Computed values

| compound | symmetry | method | remark | theoretical band gap [eV] | measured |
|---|---|---|---|---|---|
| SiS2 | P21/c, No. 14 | HSE06 | - | 4.08 | - |
| NaCuNpCl6 | P-31c, No. 163 | r2SCAN+U+rVV10 | - | 1.10 | - |
| CeThSn6 | P4/mmm, No. 123 | r²SCAN | - | 0.00 | - |
| K2LaPaS4 | P2/m, No. 10 | HSE06 | - | 0.00 | - |
| Fe3Ni12Cu | P4/mmm | r²SCAN | - | 0.00 | - |
| ErPaV2O8 | I-4, No. 82 | HSE06 | 4f levels left out | 2.22 | - |
| Nb3S | I-42m, No. 121 | r²SCAN | - | 0.00 | - |
| SrHgTc2O8 | P-3m1 | r2SCAN+rVV10 | - | 1.94 | - |
| Li2Mg8Ni | C2/m, No. 12 | r²SCAN | - | 0.00 | - |
| Sr2BiH | P4/nmm | HSE06 | - | 1.30 | - |
| SrMoON2 | Pmc21, No. 26 | HSE06 | - | 1.41 | - |
| Mg2RhH5 | P4/nmm, No. 129 | r²SCAN | - | 0.73 | - |
| Na2TlNp3Te6 | C2/m, No. 12 | HSE06 | - | 1.38 | - |
| NiCr2Se4 | C2/m, No. 12 | HSE06 | - | 0.99 | - |
| Y2RuAl3 | R-3m, No. 166 | r²SCAN | - | 0.00 | - |
| RbAlP2Se7 | C2 | HSE06 | - | 2.40 | - |
| Sn2TeI2 | R-3m, No. 166 | HSE06 | - | 1.24 | - |
| Sc3GaO6 | R-3 | GW (G0W0@r2SCAN) | - | 7.10 | - |
| VSbSe4 | C2/m, No. 12 | r2SCAN+rVV10 | - | 0.26 | - |
| PbSnCl6 | R-3, No. 148 | HSE06 | - | 3.55 | - |
| BaSrYNbO6 | P222, No. 16 | HSE06 | - | 4.58 | - |
| Li2MnVSe4 | P2/m, No. 10 | HSE06 | - | 0.00 | - |
| Sr3Sb2Te2S4 | R-3m, No. 166 | HSE06 | - | 1.27 | - |
| TlGeBrF2 | P21/m | HSE06 | - | 3.83 | - |
| ZnFeF5 | P-1 | HSE06 | - | 4.60 | - |
| RbRh4O8 | C2/m, No. 12 | HSE06 | - | 0.13 | - |
| orthorhombic LiCuVO4 | - | HSE06 | - | 3.32 | optical gap 2.15 eV (single crystal, along b, ellipsometry on cooling) |
| BaIr2O6 | R3, No. 146 | HSE06 | - | 0.88 | - |
| C21H48N3NaZn | P1, No. 1 | HSE06 | - | 4.02 | - |
| Y3Ag2Zn | P4/mmm, No. 123 | r²SCAN | - | 0.00 | - |
| BaTiS3 | Cc, No. 9 | r²SCAN | - | 0.66 | BaTiS3 (quasi-1D hexagonal, P63cm): band gap 0.28 eV (optical absorption) |
| V2CoIrGe2 | Pm, No. 6 | HSE06 | - | 1.36 | - |